{"compound": "cubic Li3Sb", "system": "uniaxial strain ε = -0.8% along [110]", "experimental value": "unstrained Li3Sb (Fm-3m): volume 17.64 Å³/atom (diffraction)", "method": "DFT-PBEsol", "V/N [A^3/atom]": 17}